Simulation summary

According to rVV10, LiCu3TiS4 (space group P-43m) has a V/N of 18.6 Å3/atom.
According to HSE, bowieite (Rh2S3) (at the r2SCAN geometry) has a theoretical band gap E_g of 1.15 eV. Measurements on Rh2S3 (Pbcn) find a band gap of 0.8 eV (300 K, thermal activation).
At the HSE06+D3 level, CaGa2O4 (space group Pna2_1) (remark: of the electrons alone, at long wavelengths) shows an index of refraction (n) of 1.77 and a refractive index anisotropy (Δn) of 0.0414. When CaGa2O4 (phase not stated) is measured, the refractive index is 1.751 (at 589 nm, least principal value).
According to r2SCAN+D3, ErPdSb (space group F-43m) has a bulk modulus K of 105 GPa.
At the BEEF-vdW level, NdScO3 (space group Pnma) shows a polycrystalline shear modulus G of 81.2 GPa, an isotropic Young's modulus of 207 GPa, a ν_iso of 0.276, an elastic stiffness coefficient c11 of 264 GPa, an elastic stiffness coefficient c12 of 102 GPa and an elastic stiffness coefficient c13 of 111 GPa.
At the HSE level, CsCl-type CsI (space group Pm-3m) shows an optical dielectric constant of 3.03. When it is measured, the electronic permittivity is 3.04 (infrared optical spectra).
According to B3LYP, Sr2CuO2Br2 (space group I4/mmm) (remark: it relaxed far from the starting structure) has a m_spin(Cu) of 0.62 μB.
According to DD-RSH-CAM with spin-orbit coupling, Bi3(TeO6)(BO3) (space group P6_3) (at the r2SCAN geometry) has a theoretical band gap E_g of 4.43 eV.
According to PBE0, CsGeB3O7 (space group Pna2_1) has a ΔE_f of -2.33 eV per atom.
According to LAK, rhombohedral BiI3 (space group R-3) has a ΔE_f of -0.46 eV per atom. As measured, it has a formation enthalpy of -150.7 kJ/mol (298 K).
At the PBE0 level, rhombohedral B4C (space group R-3m) shows a theoretical band gap E_g of 3.24 eV. In experiments on B4C (R-3m), the band gap is 2.09 eV (boron carbide, exact stoichiometry not stated; later revised value).
At the PBE+D3 level, wurtzite-stannite Cu2MgSiS4 shows a ΔE_f of -0.73 eV per atom.
According to r2SCAN0, ZnAs2 (space group P2_1/c) has a theoretical lowest direct bandgap of 1.68 eV. In experiments on it, the band gap is 0.92 eV.
At the PBE+D3 level, cubic Laves phase ScNi2 shows a V/N of 13.2 Å3/atom. When ScNi2 (Fd-3m) is measured, the volume is 13.84 Å³/atom (diffraction).
At the BLYP level, iseite (Mn2Mo3O8) shows a m_spin(Mn) of 3.96 μB and a m_spin(Mo) of 0.01 μB. In the lab, it shows an ordered moment of 4.2 μB (for Mn, with the two Mn sites' moments constrained to be equal, at 2 K, by neutron diffraction, on a powder).
According to PBE0, GaSb has a θ_D of 277 K. As measured, it has a Debye temperature of 266 K.
At the B3LYP level, CdI2-type GeI2 (remark: it relaxed far from the starting structure) shows a lattice constant a of 4.405 Å and a cell parameter along the c axis of 11.391 Å. Experimentally, it has a = 4.245 Å (CdI2 type).
According to HSE06+D3, rock-salt EuTe has a bulk modulus K of 40 GPa. Experiment gives it a bulk modulus of 40 GPa (high-pressure compression).
According to r2SCAN+rVV10, Co2SiO4 (space group Pnma) (remark: in its own antiferromagnetic order) has a total magnetic moment per atom of 0.00 μB per atom.
At the r2SCAN+D4 level, spinel CdIn2S4 shows a static ε_r of 12.4. In the lab, it shows a static permittivity of 17.
At the PBE0 level, Na2Ti2As2O (space group I4/mmm) (remark: in its own antiferromagnetic order) shows a total magnetic moment per atom of 0.00 μB per atom.
According to MS2, Ta4AlC3 MAX phase has a polycrystalline shear modulus G of 159 GPa, an isotropic Young's modulus of 394 GPa, a ν_iso of 0.242, an elastic stiffness coefficient c11 of 485 GPa, an elastic stiffness coefficient c12 of 142 GPa and an elastic stiffness coefficient c13 of 149 GPa. Experiment gives it a shear modulus of 132 GPa, a Young's modulus of 324 GPa and a Poisson's ratio of 0.23 (β).
At the BLYP level, hexagonal Laves phase ScFe2 (space group P6_3/mmc) shows a V/N of 14.4 Å3/atom. In experiments on ScFe2 (Fd-3m), the volume is 14.53 Å³/atom (diffraction).
According to RPA, rhodochrosite (MnCO3) (space group R-3c) (after r2SCAN+U structural relaxation) (remark: from α-Mn and O₂ molecules) has a ΔE_f of -1.79 eV per atom. Measurements on it find a formation enthalpy of -211 kcal/mol (298 K).